DFT results

Experiment gives MoP2O7 (Pa-3) a volume of 12.53 Å³/atom (diffraction).
Task: estimate the r²SCAN+U result for MoP2O7 in C2.
Answer: mean atomic volume 12.1 Å³/atom

In experiments on LuTe (Fm-3m), the volume is 26.48 Å³/atom (diffraction).
Q: What does r²SCAN+rVV10 give for LuTe in P63/mmc?
A: The mean atomic volume is 27.4 Å³/atom.

Task: estimate the r²SCAN+rVV10 result for Sc3Al2B2 in Cmmm.
Answer: mean atomic volume 15.0 Å³/atom

Task: estimate the r²SCAN+U+rVV10 result for CaMnO3 in Pnma.
Answer: mean atomic volume 10.2 Å³/atom

Task: estimate the r2SCAN meta-GGA result for Fe64GeSi63 in Pm-3m (no spin).
Answer: mean atomic volume 10.2 Å³/atom

Q: What does r²SCAN+U give for Rb2Ti2O5 in C2/m?
A: The mean atomic volume is 16.7 Å³/atom.

Q: What does r2SCAN meta-GGA give for Sc15PdGe32 in Cm?
A: The mean atomic volume is 18.4 Å³/atom.

Task: estimate the r²SCAN+D4 result for Sc2TeI2 in R-3m.
Answer: mean atomic volume 30.7 Å³/atom

Task: estimate the r²SCAN+rVV10 result for Zn3Al2Te6 in C2.
Answer: mean atomic volume 29.6 Å³/atom

Task: estimate the r²SCAN+rVV10 result for In3Te2Se in I4/mmm.
Answer: mean atomic volume 28.1 Å³/atom

Q: What does r²SCAN+rVV10 give for Li3TeSe3Cl in R3m?
A: The mean atomic volume is 25.3 Å³/atom.

Task: estimate the r2SCAN meta-GGA result for HfMoN2 in Pnma.
Answer: mean atomic volume 10.8 Å³/atom